According to GGA-PBEsol, Hg₇Se₆Te [R3m] has a lowest ω_opt(Γ) (< 0 if imaginary) of 13.35 1/cm. According to r²SCAN+SOC, Sn₅GeSi₃C [Cm] has a density of electronic states g(E) within roughly 0.2 eV on either side of the Fermi level of 0.046 states/eV per atom. At the PBEsol+D3(BJ) level, LiN₃ [R-3m] shows a calculated lowest direct band-gap energy E_dir of 4.052 eV. At the HSE06+D3 level, 1T-HfS₂ (at 8 GPa) shows a calculated lowest direct band-gap energy E_dir of 2.279 eV. Experimentally, Mg0.5Zn0.5O (alloy, P63mc) has a band gap of 4.5 eV (film). According to M11, ordered Mg₀.₅Zn₀.₅O [Pmmn] (at 12 GPa) has a calculated lowest direct band-gap energy E_dir of 11.84 eV. According to vdW-DF3-opt2, BaCu₂SiSe₂Te₂ [C2] has a formation energy from the elements of -0.58 eV per atom. Measurements on CoFe (Pm-3m) find a volume of 11.66 Å³/atom (diffraction). At the GGA-PBEsol level, B2 CoFe [Pm-3m] shows an average volume per atom of 11.0 Å³ per atom. At the r²SCAN level, PdAl₂ [Fm-3m] shows a bulk elastic modulus of 122 GPa. At the r²SCAN level, La₂GaAl₂Ge [P-6m2] (+1% biaxial strain in the (0001) plane) shows a calculated E_gap of 0.00 eV. At the r²SCAN level, Mg₅Ag [R32] shows a density of 3.071 g cm⁻³, a mean nearest-neighbour distance of 3.055 angstrom, a lattice parameter along the a axis of 5.369 angstrom, a c-axis length of 14.91 angstrom and an avg. NN distance at the Ag site (12 neighbors) of 3.074 angstrom. At the GGA-PBEsol level, FeCuO [P4/nmm] (remark: not the ground state) shows a maximum spin magnetic moment on a single atom of 2.809 Bohr magnetons. According to PET-OMAD-S (machine-learned potential), K2AuBr2Cl2 [Cmmm] (-1% biaxial strain in the (001) plane) has a lowest ω_opt(Γ) (< 0 if imaginary) of 49.28 1/cm.